Simulation summary

[PBE] CrSi2-type TaGe2, (0001) facet, 11.2 Å thick layer: work function = 4.4 eV
[r2SCAN] Al6CuNi2Pt (P3m1, No. 156), (11-20) facet, 4.1 Å thick layer: work function = 4.7 eV
[PBEsol] Ge4Si3C (Cm, No. 8), (010) facet, 7.5 Å thick layer: work function = 4.6 eV
[PBEsol+SOC] MoGe2, (001)-oriented slab, approximately 12 Å thick: work function = 4.5 eV
[revPBE] NiCoSi2 (P21, No. 4), (001) facet, 13.4 Å thick layer: work function = 4.5 eV
[LDA] WNbS4, neutral niobium vacancy (V_Nb) in a sheet, 36 atoms/cell: work function = 6.1 eV
[revPBE+D3(BJ)] fcc Au, (111) facet, 16.5 Å thick layer: work function = 5.2 eV [lab value: work function = 5.31 eV ((111) face)]
[WC] Al2NiTa (I-4m2, No. 119), (100) facet, 5.6 Å thick layer: work function = 4.4 eV
[PBEsol] B20 RhGe (P213, No. 198), (001) facet, 7.3 Å thick layer: work function = 4.6 eV
[r2SCAN] Cr2SbTe (P-6m2, No. 187), (11-20) facet, 8.0 Å thick layer: work function = 4.6 eV
[optB86b-vdW] SnSb2S2Te2, neutral antimony vacancy (V_Sb) (next to 3 S and 3 Te) in a sheet, 28-atom simulation cell, biaxially strained in-plane by -0.5% (remark: doubtful): work function = 5.3 eV
[PBE+D3(BJ)] InGaSe3 (R3m), sheet, 3 layers (remark: doubtful): work function = 6.1 eV
[optB86b-vdW] FePTe3 (C2/m, No. 12), 2D sheet, 2 layers thick (remark: doubtful): work function = 4.9 eV
[revTPSS] SnGeBi4Se8 (Cm, No. 8), 2D sheet, 1 layer thick (remark: doubtful): work function = 5.6 eV
[MS2] C54 TiGe2 (Fddd), (100) surface, 6.3 Å film: work function = 4.1 eV
[LDA] Ru2GeSi (P21, No. 4), (001) facet, 4.8 Å thick layer: work function = 4.8 eV
[PBEsol] FeSi-type RuSi, (001) facet, 7.0 Å thick layer: work function = 4.8 eV
[PBEsol] LuTe (P63/mmc, No. 194), (11-20) facet, 10.0 Å thick layer: work function = 3.2 eV
[PBE] layered NbLiO2, (11-20) facet, 4.3 Å thick layer: work function = 2.9 eV
[PBEsol] LiNiOS (R3m), (11-20) surface, 6.1 Å film: work function = 4.8 eV
[r2SCAN] Cu2Co (I4/mmm, No. 139), (110) facet, 5.2 Å thick layer: work function = 4.6 eV
[r2SCAN] ZrHf3N4 (Imm2, No. 44), (100) facet, 4.7 Å thick layer: work function = 3.9 eV
[PBEsol] Al2CoIr, (110)-oriented slab, ca. 8 Å thick, outermost aluminum exchanged for platinum: work function = 5.6 eV
[PBEsol] Pt, (001)-oriented slab, ca. 10 Å thick, outermost platinum exchanged for rhodium: work function = 5.3 eV
[PBEsol] NbN, (11-20)-oriented slab, ca. 9 Å thick, outermost niobium exchanged for tantalum: work function = 4.5 eV
[WC] AlCu (R-3m, No. 166), (11-20) facet, 4.1 Å thick layer: work function = 4.3 eV
[PBE] WC-type MoN, (11-20) facet, 8.6 Å thick layer: work function = 4.3 eV [lab value: MoN (phase not stated): work function = 5.33 eV (capacitor top electrode material)]
[PBE] W4Ti (C2/m, No. 12), (100) facet, 12.8 Å thick layer: work function = 4.4 eV
[WC] cubic TaC, (001) facet, 6.7 Å thick layer: work function = 3.6 eV [lab value: work function = 4.3 eV ((001) face, experiment quoted from Aizawa)]
[PBEsol] CoB (Pnma, No. 62), (001) facet, 7.8 Å thick layer: work function = 5.2 eV
[PBEsol] AuS, (10-10)-oriented slab, ca. 10 Å thick, outermost sulfur exchanged for tellurium: work function = 5.1 eV
[PBE] SnMgNa2 (P63/mmc, No. 194), (10-10) facet, 8.7 Å thick layer: work function = 2.7 eV